Simulation summary

PBE predicts that carobbiite (potassium fluoride) has a calculated band gap of 6.29 eV. Experimentally, KF (Fm-3m) has a band gap of 10.9 eV (rocksalt, 80 K, direct, Γ15(3/2)-Γ1 interband threshold, optical absorption).

r2SCAN predicts that β-MoSi2 [P6222] (+2% biaxial strain in the (0001) plane) has a calculated band gap of 0.15 eV.

PBE0@PBE gives MgCdGaAl3O8 [R3m] a calculated band gap of 5.54 eV.

r2SCANh predicts that In4AsN3 [P-43m] (+2.25% uniaxial strain along [111], other dimensions held) (remark: doubtful: the k-mesh, or the interpolation on it, may be too coarse) has a calculated band gap of 0.25 eV.

HSE06@PBE predicts that a 2D sheet of gallium selenide (-1.5% uniaxial strain in its plane, at right angles to a shortest lattice vector) has a calculated band gap of 2.71 eV.

GW (G₀W₀@LDA) gives strontium stannate [R-3m] (on the lattice of SrTiO3) a calculated band gap of 5.35 eV. Experiment gives unstrained SrSnO3 (Pnma) a band gap of 4.0 eV (approximate value).

HSE06 gives WMoS3Se [P3m1] a calculated band gap of 1.11 eV.

PBEsol predicts that Ba2TiZrO6 [P4/mmm] (on the lattice of Pb2TiZrO6) has a calculated band gap of 2.27 eV. In the lab, unstrained Ba2TiZrO6 (alloy, Pm-3m) shows a band gap of 3.3 eV (diffuse reflectance).

HSE06 gives Ge9Si [R3m] a calculated band gap of 0.91 eV.

HSE06@PBE predicts that Mo2SSe3 [P3m1] (+0.75% biaxial strain in the (0001) plane) has a calculated band gap of 1.09 eV.

HSE06 predicts that half-Heusler TiPtSn [F-43m] (+3% biaxial strain in the (001) plane) has a calculated band gap of 1.12 eV.

PBE+U predicts that SnSi3O8 [Cmmm] has a calculated band gap of 3.05 eV.